Computed values

r2SCAN predicts that In₂NP (R3m, rhombohedral) has a calculated band gap of 0.00 eV. LDA gives B1 MgO a calculated band gap of 4.67 eV. When MgO (Fm-3m) is measured, the band gap is 7.77 eV. PBE+D3(BJ)+U predicts that ordered Mg₀.₅Zn₀.₅O (R3m, rhombohedral) (+1.5% uniaxial strain along [11-20]) has a calculated band gap of 2.34 eV. In experiments on Mg0.5Zn0.5O (alloy), the band gap is 4.5 eV (film). HSE06 predicts that KPSn (P6₃/mmc, hexagonal) has a calculated band gap of 0.00 eV. r2SCAN gives α-GeTe (R3m, rhombohedral) (+0.8% biaxial strain in the (0001) plane) a calculated band gap of 0.64 eV. When unstrained GeTe (R3m) is measured, the optical gap is 0.8 eV (crystalline, approximate absorption edge, probably Burstein-shifted above the true gap). HSE06@PBE gives KS₂Y (R-3m, rhombohedral) a calculated band gap of 3.35 eV. Experiment gives KS2Y (R-3m) a band gap of 4.01 eV (doped, band edge in photoluminescence excitation). rev-vdW-DF2 gives CuAu-ordered Ga₀.₅Al₀.₅As (+2.4% biaxial strain in the (110) plane, other dimensions held) a calculated band gap of 0.47 eV. HSE06 gives CuPt-ordered InGaAs2 (R3m) a calculated band gap of 0.48 eV. In the lab, Ga0.5In0.5As (alloy) shows a band gap of 0.8 eV (polycrystal, 100 K, direct, n = 5e16 to 2.5e18 cm-3, photoconductivity).